1. Ga5Sb3Se3 in Pmm2: r2SCAN+SOC (remark: doubtful) me* 0.20 m_0
2. Sb₂Se₂Te in R-3m: r2SCAN+rVV10 ΔHf -0.19 eV/atom
3. FeCeGe₃ in I4mm, uniaxially strained by -2% along [001]: DFT (PBEsol) (remark: without LO-TO splitting) highest Γ-point phonon frequency 339 cm^-1
4. ordered Sn₁.₅Si₁.₅Pb in P3m1: HSE06 hybrid DFT GH 31.57 GPa, Hill Young's modulus EH 78.29 GPa, C11 94.68 GPa, C12 32.13 GPa, C13 21.12 GPa, C33 113.7 GPa
5. Be₃Ba₃AsP₂H₃ in R3: WC calculated band gap Eg 1.35 eV
6. AgBrCl in P2₁/m: vdW-DF-C09 bulk elastic modulus 26 GPa
7. TiLu₂O₅ in Cmcm: DFT (PBEsol) (remark: without LO-TO splitting) highest Γ-point phonon frequency 742 cm^-1
8. PtPdTe4 in P21/c: TM (remark: doubtful: it includes the strain energy of another functional's geometry) ΔHf -0.29 eV/atom
9. rutile ruthenium oxide, (001) biaxial strain, ε = -2.25%: GFN1-xTB (tight binding) volume 10.2 Å^3/atom; vs lab value: unstrained RuO2 (P42/mnm): volume = 10.46 Å³/atom (diffraction)
10. ε1-Cu3Ge in Pmmn, -0.5% uniaxial strain along [001]: vdW-DF3-opt1 N(E) within ~0.2 eV of EF 0.275 states/eV per atom, total energy per atom referenced to zero strain 0.138 meV/atom, uniaxial stress σ (positive in tension) -0.480 GPa
11. Al₂InNAs₂ in Imm2: DFT (PBEsol) bulk elastic modulus 87 GPa
12. HgCu₂GeTeS₂Se in Cm: r2SCAN meta-GGA ΔHf -0.28 eV/atom
13. gallium sesquitelluride (Ga₂Te₃) in Cm: r2SCAN meta-GGA (remark: doubtful) average electronic part of the relative permittivity 9.272, zero-frequency electronic refractive index (directional average) 3.045
14. Ni₂LaP₂ in I4/mmm, under an applied pressure of 7.5 GPa: optB88-vdW volume 15.0 Å^3/atom; vs lab value: Ni2LaP2 (I4/mmm) at ambient pressure: volume = 15.47 Å³/atom (diffraction)
15. Cs2AgAuTe2 in P-6m2, -0.5% uniaxial strain along [0001]: BEEF-vdW total energy per atom referenced to zero strain 0.097 meV/atom, uniaxial stress σ (positive in tension) -0.129 GPa
16. PbSnGeTe₃ in Cc: HSE06 hybrid DFT volume 32.2 Å^3/atom
17. ordered Mg₀.₂Zn₀.₈Se in R3m: DFT (PBEsol) ε(0) 9.7
18. Sc3RuGa2Al3 in P-62m: HSE12s+SOC calculated band gap Eg 0.00 eV
19. Cd5S3Te2 in R3m: r2SCAN meta-GGA ΔHf -0.67 eV/atom
20. Ni₂Pt₇ in P-31m, under an applied pressure of 7.5 GPa: PBEsol+SOC magnetic moment per atom 0.29 μ_B/atom
21. MgCd4O5 in I4/m, +1% biaxial strain in the (100) plane: SevenNet-0 (machine-learned potential) total energy per atom referenced to zero strain 1.317 meV/atom, average of the two in-plane principal stresses (tension taken as positive) 1.609 GPa
22. LaSi2NbO8 in I-4: DFT (PBEsol) ΔHf -2.85 eV/atom
23. MoTiW₂Te₈ in P-6m2, uniaxially strained by +1.5% along [11-20]: r2SCAN+rVV10 (remark: without LO-TO splitting) highest Γ-point phonon frequency 296 cm^-1
24. dimagnesium silicide (Mg₂Si) in Fm-3m: r2SCANh volume 21.0 Å^3/atom; vs lab value: volume = 21.22 Å³/atom (diffraction)